DFT results

| crystal | symmetry | functional | result | observed |
|---|---|---|---|---|
| ZnMoO4 | P-1 | r2SCAN+rVV10 | a-axis lattice constant 6.922 Å; cell length b 8.310 Å; cell length c 9.609 Å; lattice angle α 96.45 degrees; unit cell parameter beta 107.10 degrees; angle between the a and b axes 101.52 degrees | - |
| rutile-type nickel(II) fluoride | - | HSE06 | ΔEf -2.48 eV atom⁻¹ | formation enthalpy = -2.272 eV/atom (298 K) |
| cesium dihydrogen phosphate (CsH₂PO₄) | P2₁/m, monoclinic | LDA | shear modulus of a randomly oriented polycrystal 13.3 GPa; tensile modulus (isotropic) 35.0 GPa; effective isotropic Poisson ratio 0.317; single-crystal elastic constant C11 139 GPa; single-crystal elastic constant C12 16.7 GPa; single-crystal elastic constant C13 15.3 GPa | - |
| Bi12SiO20 | I23 | MS2 | bulk modulus K 64 GPa | bulk modulus = 63 GPa (powder, synchrotron X-ray diffraction under pressure) |
| Tl-2212 (Tl-2212) | - | revPBE+D3 | V/N 14.9 Å³ per atom | volume = 14.52 Å³/atom (diffraction) |
| B1 potassium iodide | - | PET-MAD, Reuss's bound at 300 K, on a structure that the potential relaxed and DFT didn't | bulk modulus K 10 GPa | bulk modulus = 11.7 GPa (NaCl structure, 298 K, adiabatic) |
| orthorhombic OsB2 | Pmmn | BLYP | shear modulus of a randomly oriented polycrystal 154 GPa; tensile modulus (isotropic) 389 GPa; effective isotropic Poisson ratio 0.266; single-crystal elastic constant C11 485 GPa; single-crystal elastic constant C12 149 GPa; single-crystal elastic constant C13 112 GPa | Young's modulus = 410 GPa |
| cobalt monophosphide (CoP) | Pnma, orthorhombic | vdW-DF3-opt2 | shear modulus of a randomly oriented polycrystal 113 GPa; tensile modulus (isotropic) 285 GPa; effective isotropic Poisson ratio 0.263; single-crystal elastic constant C11 359 GPa; single-crystal elastic constant C12 142 GPa; single-crystal elastic constant C13 123 GPa | - |